Calculated properties

Formula & Symmetry & Case & Theory & Remark & Result & measured \\
\hline
ScGa$_{2}$Al$_{3}$N$_{6}$ & Cm & neutral Va$_{\mathrm{Ga}}$ (site 1 of 2), 36-site supercell & DFT (r2SCAN) & - & net spin magnetisation per cell 3 μB; maximum spin magnetic moment on a single atom 0.518 μB & - \\
CsLaS$_{2}$ & R$\bar{3}$m & neutral Va$_{\mathrm{Cs}}$, (0001) biaxial strain ε = +2% (indexed on the ordered crystal's axes), 28 atoms per cell & DFT (PBEsol) & - & theoretical largest eigenvalue gap in the neighborhood of the Fermi level 2.573 eV; theoretical highest occupied to lowest unoccupied eigenvalue gap 0.000 eV & - \\
ordered Sn$_{0.5}$Si$_{0.5}$O$_{2}$ & C222$_{1}$ & P$_{\mathrm{O}}$ (site 1 of 2), doped with 12.5% phosphorus & HSE06@PBE & doubtful & theoretical largest eigenvalue gap in the neighborhood of the Fermi level 2.130 eV & - \\
Ti2NbCN2 & Amm2 & neutral Nb vacancy (next to 2 C and 4 N), 24-atom cell & DFT (PBE) & - & electronic density of states near the Fermi level (within about 0.4 eV) 0.354 states/eV per atom & - \\
ZrSiO4 & C2 & - & PET-OMat-S (machine-learned potential) & - & average volume per atom 23.7 Å^3/atom & ZrSiO4 (I41/amd): volume 10.95 Å³/atom (diffraction) \\
LaAlO3 & Imma & neutral O vacancy (site 2 of 2), 40-atom cell, from the pure elements & MACE-MPA-0 (machine-learned potential) & - & formation energy 6.19 eV & - \\
ScBi$_{2}$FeO$_{6}$ & R3 & - & hybrid DFT (HSE06) & not the ground state & magnetic moment 0.50 μB/atom & - \\
Rb2S3 & Cmc21 & (100) surface, 14.7 Å film & PBE+D3(BJ) & doubtful: it includes the strain energy of another functional's geometry & surface formation energy 0.35 J/m^2 & - \\
ordered Ga$_{0.6}$Al$_{0.4}$P$_{0.8}$As$_{0.2}$ & Imm2 & - & SCAN & - & theoretical VBM–CBM gap 1.68 eV & - \\
AuAgIn & F-43m & (110) surface, 6.8 Å film & DFT (PBEsol) & - & surface formation energy 0.81 J/m^2 & - \\
NiFe & R$\bar{3}$m & neutral Ni$_{\mathrm{Fe}}$, 32-atom supercell, Ni-rich conditions & PET-OMat-S (machine-learned potential) & - & formation energy -0.20 eV & - \\
ordered In$_{0.8}$Al$_{0.2}$P$_{0.6}$As$_{0.4}$ & Cm & neutral Va$_{\mathrm{P}}$ (next to 4 In), 30-atom supercell, referenced to the pure elements & PET-OMat-S (machine-learned potential) & - & formation energy 2.06 eV & - \\
ordered Mg$_{0.5}$Zn$_{0.5}$S$_{0.5}$Se$_{0.5}$ & P3m1 & neutral H$_{\mathrm{i}}$, 36-atom supercell, referenced to the pure elements & DFT (PBE) & - & formation energy 1.80 eV & - \\
beta-Si3N4 & P63/m & Ge substituting for N (site 1 of 2), 1 in 16 & PBE+D3(BJ) & - & theoretical largest eigenvalue gap in the neighborhood of the Fermi level 2.484 eV; theoretical highest occupied to lowest unoccupied eigenvalue gap 0.000 eV & undoped Si3N4 (amorphous): band gap 5.0 eV (stoichiometric) \\
ZrCoH3 & Cmcm & (100) surface, 5.3 Å film & DFT (PBE) & - & separation of the film's two opposite outermost atomic planes 3.990 Å; shortest interatomic distance 1.602 Å & - \\
ordered FeAl$_{0.5}$Ga$_{0.5}$F$_{5}$ & C2/m & - & DFT (PBE) & - & average volume per atom 12.7 Å^3/atom & - \\
t-ZrO$_{2}$ & - & neutral Va$_{\mathrm{O}}$, 24-atom supercell, Zr-rich conditions & PET-OMat-S (machine-learned potential) & - & formation energy 0.76 eV & - \\
SrHBr & P4/nmm & (100) face, 10.5-Å-thick slab & DFT (PBEsol) & - & electron affinity χ 1.53 eV & - \\
Li$_{2}$PtH$_{4}$ & I4/mmm & - & DFT (PBE) & - & theoretical VBM–CBM gap 1.89 eV & - \\
MgCd$_{2}$Zn$_{3}$O$_{6}$ & P31m & - & r2SCAN+D4 & - & Debye temperature (elastic) 333.2 K & - \\
Mg$_{2}$ZnO$_{3}$ & P2$_{1}$/m & - & SevenNet-l3i5+D3(BJ) (machine-learned potential) & - & average volume per atom 9.5 Å^3/atom & - \\
KNa & Pm-3m & - & revPBE+D3 & - & electronic density of states near the Fermi level (within about 0.4 eV) 0.606 states/eV per atom & - \\
ordered In$_{0.4}$Ga$_{0.2}$Al$_{0.4}$P & Cm & - & DFT (PBE) & - & unit-cell edge length a 13.30 Å; unit-cell edge length b 4.015 Å; c 9.842 Å; density ρ 3.683 g/cm^3; mean nearest-neighbour (NN) spacing 2.419 Å; interaxial angle β in the conventional cell 119.4 degrees & - \\
rock-salt YAs & Fm-3m & (001) surface, 11.7 Å film & DFT (PBE) & - & mean nearest-neighbour (NN) spacing 2.868 Å; separation of the film's two opposite outermost atomic planes 8.879 Å; shortest interatomic distance 2.824 Å & - \\